Computed values

When half-Heusler NiHoSb is calculated with r²SCAN, the atomic volume is 20.7 A^3/atom. In the lab, NiHoSb (F-43m) shows a volume of 20.74 Å³/atom (diffraction).
When cubic BAs (F-43m) is calculated with vdW-DF-cx, the atomic volume is 13.7 A^3/atom. When it is measured, the volume is 13.63 Å³/atom (diffraction).
We ran r²SCAN0 on Tl₂TeBr₆ (P4/mnc) and found that its atomic volume is 33.8 A^3/atom. Experimentally, Tl2TeBr6 (P4/mnc) has a volume of 33.10 Å³/atom (diffraction).
We ran r²SCAN on Pb₃B₃O₁₀N (Pnma) and found that its atomic volume is 13.6 A^3/atom. When Pb3B3O10N (Pnma) is measured, the volume is 13.46 Å³/atom (293 K, diffraction).
We ran BEEF-vdW on LiGaS2 (Pna21) and found that its atomic volume is 20.6 A^3/atom. In the lab, it shows a volume of 20.01 Å³/atom (diffraction).
When Al₂MnO₄ spinel is calculated with r²SCAN+rVV10, the atomic volume is 9.8 A^3/atom.
When orthorhombic GeS₂ is calculated with revPBE (remark: it relaxed far from the starting structure), the atomic volume is 31.6 A^3/atom. Experiment gives GeS2 (Fdd2) a volume of 24.82 Å³/atom (diffraction).
We ran optB88-vdW on CeB6 (Pm-3m) and found that its atomic volume is 10.0 A^3/atom. In experiments on it, the volume is 10.11 Å³/atom (100 K, diffraction).
We ran B3LYP on fcc Au and found that its atomic volume is 18.9 A^3/atom. Experiment gives Au (Fm-3m) a volume of 16.96 Å³/atom (diffraction).
When zircon-type VYbO₄ is calculated with revPBE+D3, the atomic volume is 13.1 A^3/atom. Experimentally, it has a volume of 12.87 Å³/atom (diffraction).
We ran vdW-DF2 on α-ZrSi (Pnma) and found that its atomic volume is 18.7 A^3/atom. As measured, ZrSi (Pnma) has a volume of 17.41 Å³/atom (diffraction).
We ran HSEsol on Ta₄Na₂O₁₁ (R-3c) and found that its atomic volume is 11.8 A^3/atom. Experiment gives it a volume of 11.92 Å³/atom (293 K, diffraction).
We ran HSE06+D3 on Pd₃Gd (Pm-3m) and found that its atomic volume is 16.5 A^3/atom. In experiments on it, the volume is 16.98 Å³/atom (diffraction).
We ran r²SCAN on Ca₅B₃O₉F (Cm) and found that its atomic volume is 12.6 A^3/atom. In experiments on Ca5B3O9F (Cm), the volume is 12.59 Å³/atom (diffraction).
We ran r²SCAN on NaYTe4O10 (P42/nbc) and found that its atomic volume is 16.9 A^3/atom. Measurements on it find a volume of 16.82 Å³/atom (298 K, diffraction).
We ran revPBE on pyrite-type OsS₂ and found that its atomic volume is 15.3 A^3/atom. As measured, it has a volume of 14.79 Å³/atom (diffraction).
We ran revPBE on β-AgI (P6₃mc) and found that its atomic volume is 38.4 A^3/atom. In the lab, AgI (P63mc) shows a volume of 34.03 Å³/atom (diffraction).
We ran revPBE on CrP₄ (C2/c) and found that its atomic volume is 15.2 A^3/atom.
When Yb (Fm-3m) is calculated with revPBE+D3, the atomic volume is 33.1 A^3/atom. As measured, Yb (P63/mmc) has a volume of 41.63 Å³/atom (diffraction).
When CrB-type NbB is calculated with r²SCAN, the atomic volume is 11.4 A^3/atom. When it is measured, the volume is 11.39 Å³/atom (diffraction).
We ran HSE on delafossite CuLaO₂ (R-3m) and found that its atomic volume is 18.1 A^3/atom. As measured, it has a volume of 18.10 Å³/atom (diffraction).
When α-CsCl (Pm-3m) is calculated with vdW-DF3-opt2, the atomic volume is 33.8 A^3/atom. Experiment gives it a volume of 35.04 Å³/atom (diffraction).
We ran HSE on α-BeCl2 (Ibam) and found that its atomic volume is 29.2 A^3/atom. In experiments on it, the volume is 22.58 Å³/atom (diffraction).
We ran MS2 on Ni3B (Pnma) and found that its atomic volume is 9.1 A^3/atom. Experiment gives it a volume of 9.48 Å³/atom (293 K, diffraction).